Calculated properties

TiVSiC (P-6m2)
functional: r²SCAN
average volume per atom: 12.0 Å³/atom

ordered Mg<sub>1.5</sub>Zn<sub>0.5</sub>Ag<sub>3</sub> (P2<sub>1</sub>/m, #11)
functional: r²SCAN
average volume per atom: 17.3 Å³/atom

boron monosulfide (R3m, #160)
functional: optB86b-vdW
average volume per atom: 13.7 Å³/atom

PtTa<sub>5</sub> (C2/m, #12)
functional: r²SCAN
average volume per atom: 17.4 Å³/atom

La<sub>8</sub>MgO<sub>26</sub>Si<sub>6</sub>Sr (P3, #143)
functional: r²SCAN
average volume per atom: 13.6 Å³/atom

Ag<sub>2</sub>Bi<sub>2</sub>La (P4/nmm, #129)
functional: r2SCAN+rVV10
average volume per atom: 27.2 Å³/atom

LiNd2Ni11Ge8 (Amm2), no spin
functional: r²SCAN
average volume per atom: 13.9 Å³/atom

As<sub>2</sub>Si<sub>2</sub>Y<sub>5</sub> (Cmce, #64)
functional: r²SCAN
average volume per atom: 23.6 Å³/atom

ordered In<sub>0.5</sub>Ga<sub>0.5</sub>As<sub>0.5</sub>P<sub>0.5</sub> (R3m, #160)
functional: r2SCAN+rVV10
average volume per atom: 24.0 Å³/atom

CHf<sub>4</sub>N<sub>2</sub> (C2/m, #12)
functional: r²SCAN
average volume per atom: 13.6 Å³/atom

BiBr<sub>2</sub>LaO<sub>2</sub> (Cm, #8), spin-unpolarized
functional: r2SCAN+rVV10
average volume per atom: 21.1 Å³/atom

Ti4AlBi2 (I4/mcm, No. 140)
functional: r²SCAN
average volume per atom: 20.4 Å³/atom

Ba<sub>17</sub>Cr<sub>12</sub>HgS<sub>36</sub> (P1, #1)
functional: HSE06
average volume per atom: 23.8 Å³/atom

Cu<sub>16</sub>FeGa<sub>15</sub>S<sub>8</sub>Se<sub>24</sub> (P1, #1)
functional: r²SCAN
average volume per atom: 20.9 Å³/atom

sodium metaantimonite (C2/c, #15)
functional: r²SCAN
average volume per atom: 15.5 Å³/atom

HgTh<sub>2</sub> (I4/mcm, #140)
functional: r²SCAN
average volume per atom: 29.6 Å³/atom
experiment: volume 29.13 Å³/atom (diffraction)

PdSbTe (P213)
functional: r²SCAN
average volume per atom: 24.1 Å³/atom
experiment: volume 23.27 Å³/atom (diffraction)

CrCu<sub>3</sub>P<sub>12</sub>Si<sub>8</sub> (P1, #1)
functional: r²SCAN
average volume per atom: 18.1 Å³/atom

Y2HfO5 (Pnma)
functional: HSE06
average volume per atom: 13.7 Å³/atom

Y5Re2O12 (C2/m)
functional: r²SCAN
average volume per atom: 13.1 Å³/atom

ordered Ga<sub>0.25</sub>Al<sub>0.75</sub>N (Pm, #6)
functional: r2SCANh
average volume per atom: 10.6 Å³/atom

As<sub>2</sub>RbRe<sub>3</sub> (C2/m, #12)
functional: r²SCAN
average volume per atom: 21.1 Å³/atom

F<sub>5</sub>GeTl (C2/c, #15)
functional: r²SCAN
average volume per atom: 15.7 Å³/atom

Co<sub>5</sub>Cr (Amm2, #38)
functional: r²SCAN
average volume per atom: 10.9 Å³/atom